First-principles data

* ZrCo$_{2}$Be (space group Fm-3m): r2SCAN volume 12.7 A^3/atom
* BeZr$_{6}$Br$_{12}$ (space group R-3): r²SCAN+rVV10 net spin moment 0.00 μ_B/atom
* CeRh3Ga2 (space group P6/mmm): PBE volume 17.4 A^3/atom
* LaCo$_{3}$PtBe$_{4}$ (space group I4mm): r2SCAN volume 12.4 A^3/atom
* LuCo$_{2}$Al$_{2}$ (space group P-3m1): r2SCAN net spin moment 0.00 μ_B/atom
* UB (space group C2/m): PBE, from the elastic constants polycrystalline longitudinal sound velocity 5.04 km s⁻¹, transverse elastic wave velocity v$_{t}$ of the polycrystalline material 3.14 km s⁻¹, Θ$_{D}$ (elastic) 434 K
* K2Ti3Se6 (space group P-31m): PBE net spin moment 0.18 μ_B/atom
* Cu2PdTe2I2 (space group P-3m1): r²SCAN+rVV10 formation energy per atom -0.21 eV/atom
* CsFe(CO$_{3}$)$_{2}$ (space group R-3c): r2SCAN formation energy per atom -1.65 eV/atom
* K$_{2}$Mn$_{3}$F$_{12}$ (space group R-3m): r²SCAN+U volume 14.2 A^3/atom
* NiVO4 (space group C2/c): r2SCAN net spin moment 0.00 μ_B/atom
* Co$_{5}$Se$_{4}$I$_{2}$ (space group P-4m2): r²SCAN+rVV10 formation energy per atom -0.26 eV/atom
* AgBrCl$_{8}$ (space group Pccm): PBE formation energy per atom -0.13 eV/atom
* trirutile-type LiFe$_{2}$F$_{6}$: PBE maximum on-site magnetic moment 3.65 Bohr magnetons, volume magnetization μ$_{0M}$ 0.00 T, min(E$_{non}$-FM) − E$_{FM}$ -73 meV per magnetic atom
* Cs$_{2}$Au$_{2}$Sb (space group P-3m1): r2SCAN volume 40.0 A^3/atom
* AgAsP$_{2}$S$_{6}$ (space group Pc): r2SCAN volume 23.8 A^3/atom
* Na$_{4}$Ti$_{5}$O$_{12}$ (space group P-3): r2SCAN theoretical electronic band gap 3.05 eV
* Sm$_{2}$CdGe$_{2}$ (space group P4/mbm): PBE formation energy per atom -0.74 eV/atom
* RhSb2 (space group Pa-3): r2SCAN formation energy per atom -0.36 eV/atom
* AgGaGeSe4 (space group I-4): r²SCAN+rVV10 formation energy per atom -0.43 eV/atom
* Bi$_{2}$O$_{3}$ (space group P4$_{2}$/mnm): r²SCAN+rVV10 crystal density 9.52 g/cc, E$_{hull}$ (compound itself excluded from the hull) 87 meV/atom, cohesive energy 3.95 eV/atom [expt.: Bi2O3 (P21/c): cohesive energy 1735.6 kJ/mol (298.15 K, enthalpy of atomisation at 298 K); Bi2O3 (bismite, P21/c): density 9 g/cm³]
* C15 ZrIr$_{2}$: PBE net spin moment 0.00 μ_B/atom
* YCrS$_{3}$ (space group Pnma): r²SCAN+rVV10 (remark: the magnetic order is undecided) maximum on-site magnetic moment 2.67 Bohr magnetons, volume magnetization μ$_{0M}$ 0.00 T, min(E$_{non}$-FM) − E$_{FM}$ 0.0 meV per magnetic atom
* Ba$_{2}$PdO$_{2}$Cl$_{2}$ (space group I4/mmm): HSEsol theoretical direct gap E$_{g}$^dir 1.53 eV, crystal density 5.79 g/cc
* Bi$_{2}$MgTiO$_{6}$ (space group R3): HSE06 theoretical electronic band gap 4.01 eV
* ZnHfO2F2 (space group P2/c): r²SCAN+rVV10 formation energy per atom -3.18 eV/atom
* Pa2UBi (space group P4/mmm): r2SCAN formation energy per atom -0.06 eV/atom
* TlMoO$_{4}$ (space group P-3m1), spin-unpolarized: r2SCAN volume 19.1 A^3/atom
* HfSe$_{5}$ (space group Cmcm): r²SCAN+rVV10 volume 26.0 A^3/atom
* Hg$_{3}$Se$_{2}$Cl$_{2}$ (space group I2$_{1}$3): HSE06 theoretical direct gap E$_{g}$^dir 2.94 eV [expt.: band gap 3.2 eV (diffuse reflectance)]
* ZnFe$_{5}$O$_{8}$ (space group P222$_{1}$): r²SCAN+U theoretical electronic band gap 0.86 eV
* AsOCl$_{3}$ (space group P2$_{1}$/m): r²SCAN+D4 formation energy per atom -0.79 eV/atom